DFT results

cubic Cl6 Cs1 K1 Sn1(110) (F4̄3m, cubic), slab thickness = 11.2 Å
functional: WC
ionisation energy: 7.2 eV

C (Ia-3), (001) surface, 4.5 Å film, hydrogen-capped
functional: HSE06@PBE
ionisation energy: 4.6 eV

ScInN2, (11-20) film, about 7 Å thick, with Y for the outermost Sc
functional: PW91
ionisation energy: 4.2 eV

As1 Bi2 Sb3 Se4 Te5, isolated sheet
functional: r²SCAN+rVV10
remark: doubtful
ionisation energy: 5.1 eV

orthorhombic Al1 Ga1 In1 Sb3(010) (Imm2, orthorhombic), slab thickness = 8.9 Å
functional: DFT (PBEsol)
ionisation energy: 4.6 eV

wurtzite InN (P63mc), (10-10) surface, 9.3 Å film
functional: optB88-vdW
ionisation energy: 5.3 eV

zinc-blende CuCl (F-43m), (110) surface, 5.8 Å film
functional: HSEsol
remark: doubtful: the cells may differ in a second way, such as a distortion that only some of them made, so their differences needn't come from the stated change
ionisation energy: 6.7 eV

monoclinic ZrO2 (P21/c), (010) surface, 7.9 Å film
functional: DFT-LDA
ionisation energy: 3.9 eV

Cd2SSe (P3m1), (11-20) surface, 8.4 Å film
functional: HSE06@PBE
ionisation energy: 6.6 eV

alpha-molybdenum trioxide (Pnma, orthorhombic), isolated sheet, 1L
functional: rev-vdW-DF2
ionisation energy: 8.7 eV
observed: MoO3 (Pnma): ionisation energy 9.5 eV

3R-tungsten disulfide, isolated sheet, 2 ML
functional: HSE06 hybrid DFT
remark: doubtful
ionisation energy: 5.6 eV
observed: WS2 (R3m): ionisation energy 5.74 eV (film, 1 layer)

tetragonal ordered Sc₀.₅Al₀.₅N(110) (P4/mmm, tetragonal), slab thickness = 6.4 Å
functional: DFT-LDA
ionisation energy: 3.8 eV

Sn2SeTe (R-3m), (11-20) surface, 4.3 Å film
functional: DFT-LDA
ionisation energy: 5.0 eV

boehmite (HAlO₂) (Cmc2₁, orthorhombic), isolated sheet, 2 ML
functional: HSE06@PBE
ionisation energy: 7.0 eV

brookite titanium dioxide(010) (Pbca, orthorhombic), slab thickness = 13.8 Å
functional: DFT (PBEsol)
ionisation energy: 7.8 eV
observed: TiO2 (phase not stated): ionisation energy 7.3 eV

Ge2 H1 Si2, isolated sheet, outermost H replaced by Cl
functional: DFT (PBE)
ionisation energy: 5.6 eV

monoclinic antimony trisulfide (C2/m, monoclinic), isolated sheet, 2 ML
functional: PBE+D3(BJ)
ionisation energy: 5.8 eV

monoclinic Bi2 Sb2 Se3 Te3 (C2/m, monoclinic), isolated sheet, 1L
functional: PBE+D3
ionisation energy: 5.4 eV

hexagonal boron nitride (P6̄m2, hexagonal), isolated sheet, 3 ML
functional: WC
ionisation energy: 5.8 eV

W2S3Se (Cm), sheet, 3 layers
functional: DFT-LDA
remark: doubtful
ionisation energy: 5.7 eV

Cd2AsCl (P3m1), (11-20) surface, 8.9 Å film
functional: DFT (PBEsol)
ionisation energy: 5.2 eV

Al3GaTeSeS2, sheet
functional: DFT (PBEsol)
remark: doubtful
ionisation energy: 5.0 eV

hexagonal N1 Na1 Sn1(112̄0) (P6₃mc, hexagonal), slab thickness = 8.3 Å
functional: HSE06@PBE
ionisation energy: 3.9 eV

orthorhombic Bi1 I2 Sb1 Se2 (Pmc2₁, orthorhombic), isolated sheet, 1L
functional: HSE06@PBE
ionisation energy: 6.4 eV